{"compound": "HgAl4As4Se", "space_group": "R3m", "method": "HSE06 hybrid DFT", "calculated Eg (direct) [eV]": 1.919}
{"compound": "BaRuFeO6", "space_group": "P312", "method": "HSE06 hybrid DFT", "remark": "doubtful", "calculated Eg (direct) [eV]": 1.390, "largest atomic spin magnetic moment [Bohr magnetons]": 2.705}
{"compound": "BaCaBiF", "space_group": "P4/nmm", "method": "DD-PBE0", "calculated Eg (direct) [eV]": 1.897}
{"compound": "Li3SbS4", "space_group": "P-43m", "system": "+1% biaxial strain in the (001) plane, other dimensions held", "method": "HSE06 hybrid DFT", "calculated Eg (direct) [eV]": 2.451}
{"compound": "NaRhO2", "space_group": "Fd-3m", "method": "DD-r2SCANH", "calculated Eg (direct) [eV]": 3.322, "lab value": "NaRhO2 (R-3m): band gap = 1.8 eV (298 K, UV-vis diffuse reflectance)"}
{"compound": "HfSnGe2O8", "space_group": "C2/m", "method": "AM05", "calculated Eg (direct) [eV]": 1.769}
{"compound": "Cs2TlInCl4", "space_group": "P2/m", "system": "on the lattice of Cs2TlInBr4", "method": "mTASK", "calculated Eg (direct) [eV]": 5.807}
{"compound": "monogermane", "space_group": "I-43m", "method": "mTASK", "calculated Eg (direct) [eV]": 10.91}
{"compound": "ordered Ga0.5Al0.5As", "space_group": "P3m1", "system": "(0001)-plane biaxial strain: +0.5%", "method": "HSE06 hybrid DFT", "calculated Eg (direct) [eV]": 1.528}
{"compound": "PbP2O6", "space_group": "C2/m", "method": "DFT (PBEsol)", "calculated Eg (direct) [eV]": 4.563}
{"compound": "K2ScCl5", "space_group": "P4/mmm", "method": "r2SCAN meta-GGA", "calculated Eg (direct) [eV]": 3.766}
{"compound": "orthorhombic magnesium silicon nitride", "method": "HSE06 hybrid DFT", "calculated Eg (direct) [eV]": 5.980, "lab value": "MgSiN2 (Pna21): smallest direct gap = 6.35 eV (film, optical transmittance)"}